DFT results

Formula, Space group, System, observed, Theory, Volume [Å³ per atom]
Rb2TeS4, "P21/c, monoclinic", -, -, r2SCANh, 33.7
LiCuZrTe3, C2/m, -, -, B3LYP, 28.6
MgNi9O10, "P-1, triclinic", -, -, r2SCAN+U, 9.2
ZrNb2O6, "P42/mnm, tetragonal", spin-unpolarized, -, r2SCAN+rVV10, 12.1
MgTi4Co5, "R-3m, rhombohedral", -, -, r²SCAN, 13.3
Zr2GeSi3, C2221, -, -, r²SCAN, 17.0
Th2N2Se, "P-3m1, trigonal", -, -, r²SCAN, 20.4
Bi2TiO5, "Cmc21, orthorhombic", -, -, r2SCAN+rVV10, 15.0
AuSCl, "P-1, triclinic", -, -, HSE06+D3, 23.1
Mg3Fe3(PO4)4, "P1, triclinic", -, -, r²SCAN, 12.4
alpha-Sc, -, -, volume 24.97 Å³/atom (diffraction), r2SCAN+rVV10, 24.8
SrScPt, "P4/nmm, tetragonal", -, -, r²SCAN, 27.1
Li2TeO4, "P4122, tetragonal", -, volume 10.82 Å³/atom (diffraction), r2SCANh, 10.7
Ba3(BO3)As, P63/mmc, -, volume 22.50 Å³/atom (diffraction), r²SCAN, 23.1
MoPt2-type VPt2, Immm, -, volume 14.39 Å³/atom (diffraction), r²SCAN, 14.6
Ba3CaGa3, "P63/mmc, hexagonal", -, -, r²SCAN, 33.8
4H-ZnSe, P63mc, -, ZnSe (F-43m): volume 22.55 Å³/atom (diffraction), r²SCAN, 22.7
B-Nb2O5, "C2/c, monoclinic", -, volume 11.91 Å³/atom (diffraction), HSE, 12.0
Sr2PtGa, "Amm2, orthorhombic", -, -, rev-vdW-DF2, 28.4
InGeSe, R-3m, -, -, optB86b-vdW, 27.7
Mg2GeSiAs4, "I-4, tetragonal", -, -, r²SCAN, 24.0
Sr2CuGeSi2, "Fmmm, orthorhombic", -, -, r²SCAN, 23.0
Rh2Zn3, "P4/m, tetragonal", -, -, r²SCAN, 13.5
TlCu5V3O13, "P-1, triclinic", -, volume 12.24 Å³/atom (diffraction), r2SCAN+U, 12.2